Calculated properties

| Crystal | Symmetry | Case | Functional | Remark | Result | expt. |
|---|---|---|---|---|---|---|
| AlCu | P6_3/mmc | - | GGA-PBEsol | - | resistivity from phonons at 300 K (in the basal plane) 8.729 μΩ cm; resistivity from phonons at 300 K (along c) 7.198 μΩ cm; electron-phonon coupling constant λ 0.278; electrons' mean free path at 300 K 17.18 nm | AlCu (C2/m): resistivity 8.7 μΩ cm (295 K); AlCu (body-centered orthorhombic): resistivity 11.4 μΩ cm |
| hcp hafnium | P6_3/mmc | ε_biax = -1% in the (0001) plane | GGA-PBEsol | - | resistivity from phonons at 300 K (in the basal plane) 31.62 μΩ cm; resistivity from phonons at 300 K (along c) 27.52 μΩ cm; electron-phonon coupling constant λ 0.410; electrons' mean free path at 300 K 5.080 nm | unstrained Hf (P63/mmc): electron–phonon coupling constant 0.34 (by McMillan's formula, from Tc and Debye temperature, mu* = 0.13); unstrained Hf (hexagonal, P63/mmc): resistivity 32 μΩ cm (single crystal, in the basal plane, 273 K), resistivity 32.7 μΩ cm (single crystal, along c, 273 K) |
| WMoB | P3m1 | on the lattice of WMoC | GGA-PBEsol | - | resistivity from phonons at 300 K (in the basal plane) 12.97 μΩ cm; resistivity from phonons at 300 K (along c) 7.947 μΩ cm; electron-phonon coupling constant λ 0.324; electrons' mean free path at 300 K 10.05 nm | - |
| W2VN3 | P-6m2 | constrained to the Nb2VN3 lattice | GGA-PBEsol | doubtful | resistivity from phonons at 300 K (in the basal plane) 24.51 μΩ cm | - |
| Ta2NbCN2 | P3m1 | - | r²SCAN | - | resistivity from phonons at 300 K (in the basal plane) 15.16 μΩ cm; resistivity from phonons at 300 K (along c) 175.7 μΩ cm; electron-phonon coupling constant λ 0.306; electrons' mean free path at 300 K 6.667 nm | - |
| Hf2RuC | P6_3/mmc | - | r²SCAN | - | resistivity from phonons at 300 K (in the basal plane) 46.16 μΩ cm; resistivity from phonons at 300 K (along c) 20.75 μΩ cm; electron-phonon coupling constant λ 0.670; electrons' mean free path at 300 K 3.638 nm | - |
| L10 titanium aluminide | - | - | r²SCAN | - | resistivity from phonons at 300 K (in the basal plane) 14.50 μΩ cm; resistivity from phonons at 300 K (along c) 26.32 μΩ cm; electron-phonon coupling constant λ 0.382; electrons' mean free path at 300 K 6.128 nm | TiAl (phase not stated): resistivity 48.5 μΩ cm (fused sample) |
| WSi | P-6m2 | - | GGA-PBEsol | - | resistivity from phonons at 300 K (in the basal plane) 18.84 μΩ cm; resistivity from phonons at 300 K (along c) 9.340 μΩ cm; electron-phonon coupling constant λ 0.208; electrons' mean free path at 300 K 13.77 nm | - |
| TaNbCN | P3m1 | constrained to the TaMoCN lattice | r²SCAN | - | resistivity from phonons at 300 K (in the basal plane) 23.54 μΩ cm; resistivity from phonons at 300 K (along c) 51.25 μΩ cm; electron-phonon coupling constant λ 0.658; electrons' mean free path at 300 K 3.477 nm | - |
| rock-salt TaC | Fm-3m | +3.6% uniaxial strain along [001], other dimensions held | GGA-PBEsol | doubtful | resistivity from phonons at 300 K (in the basal plane) 17.63 μΩ cm; resistivity from phonons at 300 K (along c) 32.80 μΩ cm; electron-phonon coupling constant λ 1.047; electrons' mean free path at 300 K 3.577 nm | unstrained TaC (cubic (A1), Fm-3m): resistivity 25 μΩ cm; unstrained TaC (fcc, Fm-3m): resistivity 30 μΩ cm (293 K); unstrained TaC (rock salt, Fm-3m): electron–phonon coupling constant 0.65 (powder, by McMillan's formula, specific heat and Tc with McMillan formula) |
| bcc lithium metal | - | ε_biax = -0.75% in the (111) plane | GGA-PBEsol | - | resistivity from phonons at 300 K (in the basal plane) 11.08 μΩ cm; resistivity from phonons at 300 K (along c) 11.47 μΩ cm; electron-phonon coupling constant λ 0.469; electrons' mean free path at 300 K 11.39 nm | unstrained Li (Im-3m): resistivity 9.32 μΩ cm (295 K, ideal, residual resistivity subtracted), resistivity 8.55 μΩ cm (273 K, conductivity); unstrained Li (phase not stated): electron–phonon coupling constant 0.25 (point-contact (transport-like) lambda, free-electron model, point-contact spectroscopy) |
| alpha-calcium | - | ε_biax = -3% in the (001) plane | r²SCAN | - | resistivity from phonons at 300 K (in the basal plane) 6.859 μΩ cm; resistivity from phonons at 300 K (along c) 6.689 μΩ cm; electrons' mean free path at 300 K 21.32 nm | unstrained Ca (FCC, Fm-3m): resistivity 3.4 μΩ cm (298 K); unstrained Ca (fcc, Fm-3m): resistivity 3.43 μΩ cm |